Within PBEsol, tungsten silver selenide (W$_6$AgSe$_8$) [R-3] (fixed Cr$_6$AgSe$_8$ cell) is found to have a second-order elastic constant C$_{33}$ of 393.0 GPa, a second-order elastic constant C$_{44}$ of 48.25 GPa, a Poisson's ratio (Hill) of 0.384, an aggregate compressional wave velocity V$_P$ of 4.482 km/s, a polycrystalline transverse sound velocity of 1.943 km/s and a Θ$_D$ (elastic) of 252.9 K.
intermetallic Zr$_3$Co$_2$Cu$_3$ [P-62m] (-0.75% [0001] uniaxial strain) was studied in PBEsol, where its cell volume per atom equals 15.2 A^3/atom.
Hf$_3$V$_3$GeSi$_2$ [P-62m] was studied in r2SCAN+SOC, where its mean density of states in a window of roughly ±0.2 eV centred on E$_F$ equals 0.730 states/eV per atom, its largest local spin magnetic moment μ$_{spin}$ equals 1.540 μB and its maximum absolute site-resolved orbital moment m$_{orb}$ equals 0.053 μB.
When CaWO4 (I41/a) is measured, the volume is 13.02 Å³/atom (298 K, diffraction). Within PET-OMat-S+D3(BJ) (machine-learned potential), scheelite-type calcium tungsten oxide is found to have a cell volume per atom of 13.2 A^3/atom.
In experiments on Kr (solid, Fm-3m), the exciton binding energy is 1.5 eV (Frenkel exciton ground state) and the refractive index is 1.346 (at 546.1 nm, solid at the triple point). krypton [Fm-3m] was studied in HSE06+BSE, where its exciton binding energy (lowest direct state) equals 2.064 eV, its lowest bright exciton energy equals 6.580 eV and its n at 589 nm including e–h interaction equals 1.471.
SrMg3PbN4 [Cm] (-3% uniaxial strain along [001]) was studied in PBEsol, where its cell volume per atom equals 14.3 A^3/atom.
Within HISS, manganese cobalt germanide (MnCoGe) [P6$_3$/mmc] (-1.5% [11-20] uniaxial strain) is found to have a theoretical band gap of 0.00 eV.
intermetallic Ca$_2$Cu$_3$AlGa$_4$ [P-4m2] was studied in r2SCAN, where its formation enthalpy equals -0.38 eV atom⁻¹.
Within PET-MAD-S 1.6 (machine-learned potential), tungsten ruthenium iridium oxide (WRuIr$_2$O$_8$) [Cmm2] (+1% [100] uniaxial strain) is found to have a cell volume per atom of 10.9 A^3/atom.
C6H4ClNO2 [P1] (at 4 GPa) was studied in rVV10, where its theoretical band gap equals 2.76 eV.
Ag4SeF2 [I4/mmm] was studied in r2SCAN+D3(BJ), where its harmonic average of the effective mass of holes over crystal directions equals 0.832 mₑ.
intermetallic TiIr$_2$ [Fd-3m] was studied in LDA, where its mean density of states in a window of roughly ±0.2 eV centred on E$_F$ equals 1.260 states/eV per atom.